Task: estimate the HSE06 hybrid DFT result for Ag3Te2 (No. 113).
Answer: cell volume per atom 26.7 Å³/atom

Q: What does r²SCAN+rVV10 give for CsGaS2-mC16 (C2/c)?
A: The cell volume per atom is 30.2 Å³/atom.
Experimentally, CsGaS2 (C2/c) has a volume of 30.83 Å³/atom (diffraction).

Task: estimate the r2SCAN meta-GGA result for ordered Hf0.125Ti0.875N (No. 225).
Answer: cell volume per atom 9.8 Å³/atom

Q: What does r2SCAN meta-GGA give for ordered CuGa0.5Al0.5Se2 (No. 82)?
A: The cell volume per atom is 21.7 Å³/atom.

Task: estimate the HSEsol result for ordered NaIn0.5Al0.5Te2 (No. 82).
Answer: cell volume per atom 35.2 Å³/atom

Q: What does r2SCAN meta-GGA give for Al2SnO4 (No. 40)?
A: The cell volume per atom is 14.1 Å³/atom.

Q: What does r2SCAN meta-GGA give for Sc3AsSe2 (No. 164)?
A: The cell volume per atom is 20.4 Å³/atom.

Q: What does r2SCAN meta-GGA give for FeB-type manganese monoboride (No. 62)?
A: The cell volume per atom is 8.3 Å³/atom.
As measured, it has a volume of 8.59 Å³/atom (300 K, diffraction).

Q: What does r2SCAN meta-GGA give for ordered Mg0.8Zn0.2S (No. 160)?
A: The cell volume per atom is 22.0 Å³/atom.

Task: estimate the DFT-LDA result for Rh3P2 (No. 115).
Answer: cell volume per atom 13.4 Å³/atom

Q: What does r²SCAN+U give for rock-salt nickelous oxide?
A: The cell volume per atom is 9.2 Å³/atom.
In experiments on it, the volume is 9.12 Å³/atom (diffraction).

Q: What does r²SCAN+U give for BaGa2O(AsO4)2 (No. 5)?
A: The cell volume per atom is 14.3 Å³/atom.

Task: estimate the r2SCAN meta-GGA result for Er5HgTl3 (No. 193).
Answer: cell volume per atom 26.6 Å³/atom

Task: estimate the r2SCAN meta-GGA result for Ti4Cd3 (No. 139).
Answer: cell volume per atom 18.5 Å³/atom

Task: estimate the HSE06+D3 result for ordered CdTe0.5Se0.5 (No. 160).
Answer: cell volume per atom 30.5 Å³/atom

Q: What does r²SCAN+D4 give for tsumoite (bismuth monotelluride)?
A: The cell volume per atom is 35.3 Å³/atom.
Experiment gives it a volume of 33.89 Å³/atom (diffraction).